HfTiNi2Si8 (P2/m) by HSEsol+SOC → theoretical band gap 0.00 eV
CaInI3 (Cmcm, no. 63) by evGW0@PBEsol → theoretical band gap 4.38 eV
AgAl (Cmcm, no. 63), lattice parameters set to AgSn values by HISS+SOC (remark: doubtful: it relaxed to a cell whose proportions differ from the given one's by over 8%) → theoretical band gap 0.00 eV
HfZrCB (P4/mmm, no. 123) by HSE06 → theoretical band gap 0.00 eV
kotulskite (palladium monotelluride) (P6_3/mmc, no. 194), -0.75% [0001] uniaxial strain by HSE06 → theoretical band gap 0.00 eV; vs experiment: unstrained PdTe (P63/mmc): band gap 0 eV (a metal, no gap)
Ni5AuPd2 (Cmmm, no. 65) by HISS → theoretical band gap 0.00 eV
MgBe2ZnS4 (P-42m), +2% biaxial strain in the (001) plane, other dimensions held by SOGGA → theoretical band gap 3.03 eV
NbMo2C (Cmcm, no. 63) by HSE06 → theoretical band gap 0.00 eV
ordered MgSe0.5Te0.5 (P4/mmm, no. 123), strained +1.12% in shear between [100] and [001] by DD-PBE0 → theoretical band gap 1.36 eV
ordered Al0.5In0.5O (I4mm, no. 107), uniaxial ε_[110] = +2%, ε⊥ = 0 by DD-r²SCANH → theoretical band gap 4.12 eV
ordered Si0.5Ge0.5 (R3, no. 146) by HSE06 → theoretical band gap 0.00 eV; vs experiment: Si0.5Ge0.5 (alloy, amorphous): optical gap 1.43 eV (film, hydrogenated a-Si,Ge:H, about 50 at.% Ge, magnetron sputtered, Tauc plot)
LaBiAl2O6 (Imm2, no. 44) by LAK → theoretical band gap 4.32 eV